Calculated properties

crystal  symmetry  method  computed bandgap energy [eV]  measured
Rb2MgSi4  F-43m  HSE06  1.99  -
sodium tetrafluoroberyllate  Fd-3m  r2SCAN  8.02  -
wurtzite MgSe  P63mc  r2SCAN+rVV10  3.34  MgSe (zinc blende, F-43m): band gap = 4.05 eV (300 K)
BaBeHBr3  P2_1/c  HSE06+D3  5.21  -
MgFeMo2O8  P2  r2SCAN+U  1.29  -
LaBiTe3  C2/m  HSE06  1.07  -
FrCsSe2  R3m  HSE06  2.46  -
defect chalcopyrite magnesium gallium selenide  -  HSEsol  2.92  band gap = 2.96 eV (defect chalcopyrite-like, tetragonal, powder, 300 K, UV-Vis-NIR diffuse reflectance)